With r2SCAN+rVV10, we obtain for C16H14N2O10 [No. 2] a volume per atom of 9.2 Å³/atom. In experiments on it, the volume is 10.25 Å³/atom (298 K, diffraction).
With r2SCAN+rVV10, we obtain for YCsP2Se7 [No. 5] a volume per atom of 30.3 Å³/atom.
With r2SCAN+rVV10, we obtain for ReRb2Br5F [No. 107] a volume per atom of 30.3 Å³/atom.
With r²SCAN, we obtain for RuVB [No. 189] a volume per atom of 10.7 Å³/atom.
With r²SCAN, we obtain for Mg2SrCs3H9 [No. 164] a volume per atom of 17.2 Å³/atom.
Calculations on NiCaAsH2 [No. 194] with r²SCAN yield a volume per atom of 11.9 Å³/atom.
With r2SCAN+rVV10, we obtain for C16H26Cl4N2O8Pt [No. 2] a volume per atom of 9.5 Å³/atom.
Calculations on Al5ZnNi6 [No. 65] with r²SCAN yield a volume per atom of 11.7 Å³/atom.
With r2SCAN+U, we obtain for Nb2Mn2Zn2O9 [No. 165] a volume per atom of 11.4 Å³/atom. In experiments on Nb2Mn2Zn2O9 (P3c1), the volume is 11.46 Å³/atom (diffraction).
Calculations on In2ZrLa [No. 47] with r²SCAN yield a volume per atom of 26.0 Å³/atom.
Calculations on ZnNaSbSe3 [No. 11] with r2SCAN+rVV10 yield a volume per atom of 26.5 Å³/atom.
Calculations on Au3Ge2Bi2 [C2/m] with r2SCAN+rVV10 yield a volume per atom of 24.3 Å³/atom.
Calculations on Fr4CdNi3F12 [R-3m] with r2SCAN+U yield a volume per atom of 17.3 Å³/atom.
With r2SCAN+U, we obtain for BaCuCO3F2 [No. 176] a volume per atom of 12.4 Å³/atom. Measurements on BaCuCO3F2 (Pbcm) find a volume of 12.48 Å³/atom (diffraction).
With r²SCAN, we obtain for SrLa5 [P4/mmm] a volume per atom of 41.2 Å³/atom.
With r²SCAN, we obtain for Sc2ZnS4 [No. 62] a volume per atom of 20.7 Å³/atom.
Calculations on Ba3S4Br2 [No. 15] with r2SCAN+rVV10 yield a volume per atom of 30.9 Å³/atom.
With r²SCAN, we obtain for ZnMg2Y3 [No. 123] a volume per atom of 25.9 Å³/atom.
Calculations on Pt3ScY2Si4 [No. 115] with r²SCAN yield a volume per atom of 18.0 Å³/atom.
Calculations on Ca2Rb2CsCl7 [No. 139] with r2SCAN+rVV10 yield a volume per atom of 31.9 Å³/atom.
Calculations on CrCuBaF7 [No. 5] with r2SCAN+U yield a volume per atom of 13.0 Å³/atom.
Calculations on PuScCaO6 [No. 163] with r²SCAN yield a volume per atom of 14.0 Å³/atom.
Calculations on orthorhombic FeLi3F6 with r2SCAN+U yield a volume per atom of 10.0 Å³/atom.
Calculations on ScZr3Pd12 [P4/mmm] with r²SCAN yield a volume per atom of 15.9 Å³/atom.